Calculated properties

Calculations on CrSi [P213] (-1.5% biaxial strain in the (110) plane) with PBEsol+DMFT yield a largest long-lived d-shell local moment in the paramagnetic state of 0.543 Bohr magnetons, a largest instantaneous d-shell magnetic moment of 1.998 Bohr magnetons and a quasiparticle mass renormalization of 1.518.

With LDA, we obtain for ZrPdGe [Pnma] a calculated band gap of 0.0 eV.

Calculations on Mg2GeO4 [Imma] with rigid-ion Morse (force field) yield a min. optical phonon freq. at Γ (imag. as negative) of 150.9 cm⁻¹.

With MACE-MPA-0 (machine-learned potential), we obtain for orthorhombic VFeCoNi [Pmmm, no. 47] a min. optical phonon freq. at Γ (imag. as negative) of 151.8 cm⁻¹.

Calculations on BaSrRh2O6 [P3m1] with MS2 (remark: doubtful: it includes the strain energy of another functional's geometry) yield a ΔHf of -1.9 eV/atom.

With MACE-MPA-0 (machine-learned potential), we obtain for orthorhombic EuPtAl2 [Cmcm, no. 63] a ΔHf of -0.9 eV/atom.

With Stillinger-Weber (force field), we obtain for monoclinic HgZn4S2Te3 [Cm, no. 8] an atomic volume of 26 A^3/atom.

With MS0, we obtain for hexagonal BaRh3Sn2 [P6/mmm, no. 191] a density of electronic states g(E) within roughly 0.2 eV on either side of the Fermi level of 0.338 states/eV per atom.

With r2SCAN, we obtain for cubic MoCr4Ga [F-43m, no. 216] a bulk modulus of 240 GPa.

With r2SCAN-L, we obtain for SrMgAg5 [I-4m2] (+1% biaxial strain in the (001) plane) a density of electronic states g(E) within roughly 0.2 eV on either side of the Fermi level of 0.378 states/eV per atom.

With PET-MAD-S 1.6 (machine-learned potential), we obtain for tetragonal Cs2La2Bi2S [I4/mmm, no. 139] a Hill-averaged shear modulus GH of 12.02 GPa, a polycrystalline Young's modulus (Hill) of 30.54 GPa, a single-crystal elastic constant C11 of 60.38 GPa, a single-crystal elastic constant C12 of 9.46 GPa, a single-crystal elastic constant C13 of 9.12 GPa and a single-crystal elastic constant C33 of 32.19 GPa.

With PET-OMat-S (machine-learned potential), we obtain for hexagonal TiPtSi [P-62m, no. 189] an atomic volume of 15 A^3/atom.

With MACE-MPA-0 (machine-learned potential), we obtain for YbBiO2 [R-3m] a ΔHf of -2.1 eV/atom.

Calculations on cubic RuIrCuZn [F-43m, no. 216] (with the lattice vectors of FeIrCuZn) with PBEsol (remark: doubtful: the average over energy may be far from the value at the Fermi level itself, and can even change the other way) yield a density of electronic states g(E) within roughly 0.2 eV on either side of the Fermi level of 0.838 states/eV per atom.

Calculations on zinc-blende NbN [F-43m, no. 216] (pressure: 1.5 GPa) with rSCAN (remark: doubtful: it includes the strain energy of another functional's geometry) yield a H − H(P63/mmc) of 268.8 meV atom⁻¹.

With MS0, we obtain for CaPd2SiP [I4mm] (remark: doubtful: it includes the strain energy of another functional's geometry) a ΔHf of -0.8 eV/atom.

With rev-vdW-DF2, we obtain for trigonal Sn2PtS6 [P-3m1, no. 164] a Hill-averaged shear modulus GH of 25.06 GPa, a polycrystalline Young's modulus (Hill) of 62.14 GPa, a single-crystal elastic constant C11 of 145.2 GPa, a single-crystal elastic constant C12 of 40.66 GPa and a single-crystal elastic constant C13 of 18.92 GPa.

Calculations on triclinic Pb4Cd2O4BrCl3 [P1, no. 1] (+1.5% (010) biaxial strain) with r2SCAN+rVV10 yield a unit-cell parameter a of 6.539 Å, a unit-cell parameter b of 6.954 Å, a c of 7.760 Å, a volumetric mass density of 6.987 g/cm^3, a mean nearest-neighbour distance of 2.375 Å and a minimum first-shell distance around O of 2.168 Å.

Calculations on δ-WN [P-6m2] (+1.5% uniaxial strain along [0001]) with r2SCAN yield a density of electronic states g(E) within roughly 0.2 eV on either side of the Fermi level of 0.506 states/eV per atom, an average Fermi velocity of 7.280 10⁵ m/s, an elastic strain energy of 2.777 meV atom⁻¹ and a longitudinal stress in uniaxial tension (+) or compression (−) of 6.740 GPa.

With MACE-MPA-0 (machine-learned potential), we obtain for orthorhombic CsPbBr3 (+1% uniaxial strain parallel to [001]) an atomic volume of 41 A^3/atom. In experiments on unstrained CsPbBr3 (Pnma), the volume is 39.83 Å³/atom (diffraction).

Calculations on trigonal Mo2N [P-31m, no. 162] with r2SCAN+rVV10 yield an atomic volume of 12 A^3/atom. Measurements on Mo2N (I41/amd) find a volume of 11.76 Å³/atom (diffraction).

With r2SCAN, we obtain for orthorhombic Mg4Sn3 [Immm, no. 71] (shear strain of +5.4% between the [100] and [010] directions) a density of electronic states g(E) within roughly 0.2 eV on either side of the Fermi level of 0.370 states/eV per atom, an elastic strain energy of 2.696 meV atom⁻¹ and a stress in shear of 0.672 GPa.

Calculations on tetragonal BaAuSn3 [I4mm, no. 107] (-2% (001) biaxial strain) with PBEsol yield a density of electronic states g(E) within roughly 0.2 eV on either side of the Fermi level of 0.232 states/eV per atom, an elastic strain energy of 5.570 meV atom⁻¹ and a mean in-plane stress σ∥ (positive = tensile) of -1.742 GPa.

Calculations on IrBiTe [Pmn21] with HSE06 (remark: doubtful: it includes the strain energy of another functional's geometry) yield a ΔHf of -0.4 eV/atom.

With r2SCAN, we obtain for monoclinic LiScTaCoCu2Al3 [Pm, no. 6] (+0.8% (001) biaxial strain) a unit-cell parameter a of 6.287 Å, a unit-cell parameter b of 3.870 Å, a c of 6.314 Å, a volumetric mass density of 6.088 g/cm^3, a mean nearest-neighbour distance of 2.479 Å and a minimum first-shell distance around Li of 2.650 Å.

With PBEsol, we obtain for monoclinic PbPdSe2O6 [C2/c, no. 15] a harmonic mean of the directional hole effective masses of 1.423 m₀.

Calculations on PbCdSn2TeSe3 [Pmm2] with HSE06 (remark: doubtful) yield a density of electronic states g(E) within roughly 0.4 eV on either side of the Fermi level of 0.043 states/eV per atom.

Calculations on triclinic C22H32Se4 [P-1, no. 2] (with the lattice vectors of C22H32S4) with rVV10 yield a harmonic mean of the directional hole effective masses of 1.277 m₀.

With HSE06, we obtain for hexagonal LaCuPb [P63mc, no. 186] an atomic volume of 26 A^3/atom.

With optB88-vdW, we obtain for rhombohedral Na2K2ZnBi2 [R-3m, no. 166] a ΔHf of -0.3 eV/atom.

Calculations on orthorhombic PtAgCuAl [Pmmm, no. 47] (-1.6% (001) biaxial strain) with r2SCAN yield a longest Ag–X distance (X = first-shell neighbor) of 2.855 Å and an out-of-plane strain normal to (001) of 1.738 %.

Calculations on cubic Na2CdZnF6 [Fm-3m, no. 225] with optB88-vdW (remark: doubtful: the differences between the cells may be largely numerical noise or rounding) yield a Hill-averaged shear modulus GH of 16.01 GPa, a polycrystalline Young's modulus (Hill) of 44.68 GPa, a single-crystal elastic constant C11 of 129.7 GPa, a single-crystal elastic constant C12 of 41.65 GPa and a single-crystal elastic constant C44 of 6.83 GPa.